rutile-type ZrO2 [P4_2/mnm, no. 136]
functional: RPBE
volume: 13.3 Å³/atom
experimental value: ZrO2 (P21/c): volume = 11.70 Å³/atom (diffraction)

ZrN [P6_3/mmc, no. 194], -2% [1-100] uniaxial strain
functional: DFT-PBEsol
density of states within about 0.2 eV of the Fermi level: 0.281 states/eV per atom

AgCd2AlTe4 [Pmm2, no. 25]
functional: DFT-PBEsol
volume: 32.2 Å³/atom

TaSi3Ge4 [P-43m, no. 215]
functional: PET-OMat-S (machine-learned potential)
shear modulus (Hill average): 26.95 GPa
Young's modulus (Hill average): 71.44 GPa
elastic constant C11: 95.79 GPa
elastic constant C12: 54.47 GPa
elastic constant C44: 32.19 GPa
Poisson's ratio (Hill average): 0.326

ZrSe2, 2D sheet
functional: r2SCAN+rVV10
electron affinity: 5.17 eV

WTaS4 [P-3m1]
functional: RPBE
remark: doubtful: it includes the strain energy of another functional's geometry
energy of formation: -0.80 eV/atom

InN [P-6m2, no. 187]
functional: GFN1-xTB (tight binding)
remark: doubtful: the cell is unstable against strain in DFT
shear modulus (Hill average): 23.12 GPa
Young's modulus (Hill average): 64.69 GPa
Poisson's ratio (Hill average): 0.399

KSrZrNbO6 [F-43m, no. 216]
functional: PBE0@PBE
theoretical band gap: 4.96 eV

Mg2Zn3Te5 [R3m, no. 160]
functional: PBE+D3(BJ)
theoretical smallest direct gap: 1.453 eV

HfTiSi2C4 [P3m1], -1.5% biaxial strain in the (0001) plane
functional: PET-OMAD-S (machine-learned potential)
energy relative to the unstrained cell: 5.875 meV/atom
mean in-plane stress, positive in tension: -5.317 GPa

Si8C5Ge3 [Pm], at 20 GPa
functional: DFT (r2SCAN)
longest distance from Si to its first shell of neighbours: 1.908 Å
change in volume: -11.04 %

D022-TiGa3 [I4/mmm, no. 139], biaxially strained by +1.6% in the (100) plane, cell otherwise fixed
functional: DFT-PBEsol
density of states within about 0.2 eV of the Fermi level: 0.358 states/eV per atom
mean Fermi velocity: 5.555 10⁵ m/s
energy relative to the unstrained cell: 4.950 meV/atom

Ta2Nb3As5 [R-3m, no. 166]
functional: PET-OMAD-S (machine-learned potential)
shear modulus (Hill average): 46.07 GPa
Young's modulus (Hill average): 125.5 GPa
elastic constant C11: 204.8 GPa
elastic constant C12: 121.3 GPa
elastic constant C13: 132.0 GPa
elastic constant C33: 189.1 GPa

InGaTe2 [P-6m2, no. 187]
functional: PBE+D3
energy of formation: -0.35 eV/atom

Sc3InN4 [C2/m, no. 12], C2/m-type order, 38% pairs of dissimilar atoms
functional: DFT-PBEsol
energy of formation: -1.73 eV/atom

Hf3SiO8 [I-42m, no. 121]
functional: SevenNet-0 (machine-learned potential)
volume: 10.7 Å³/atom

CaMgGe [F-43m], -3% biaxial strain in the (111) plane, other dimensions held
functional: DFT-PBEsol
energy relative to the unstrained cell: 16.68 meV/atom
mean in-plane stress, positive in tension: -3.662 GPa

LuV2Zn9 [I4_1/amd, no. 141]
functional: DFT-PBE
largest spin moment on one atom: 1.680 μB

HfAlC2 [R-3m, no. 166]
functional: PW91
energy of formation: -0.20 eV/atom

palmierite-type Ba3Nb2O8, +3% [1-100] uniaxial strain
functional: DFT (r2SCAN)
theoretical smallest direct gap: 5.328 eV

rock-salt AgCl [Fm-3m], +0.8% uniaxial strain along [001]
functional: DFT-PBE
theoretical smallest direct gap: 2.900 eV
experimental value: unstrained AgCl (Fm-3m): smallest direct gap = 5.1 eV (roughly, at an unstated temperature, from the absorption edge)

Cr3GaB4 [Pmmm, no. 47], (001) in-plane biaxial strain of +3.6%
functional: DFT-PBEsol
lattice constant a: 3.019 Å
lattice constant b: 3.034 Å
lattice constant c: 7.864 Å
density: 6.200 g/cm³
mean distance to the nearest neighbour: 1.960 Å
strain normal to the (001) plane: -2.379 %

Cs2TeI6 [Fm-3m, no. 225]
functional: DFT (LDA)
volume: 40.8 Å³/atom

ScGa3B3 [R3m, no. 160]
functional: DFT (LDA)
remark: doubtful: it includes the strain energy of another functional's geometry
energy of formation: 0.32 eV/atom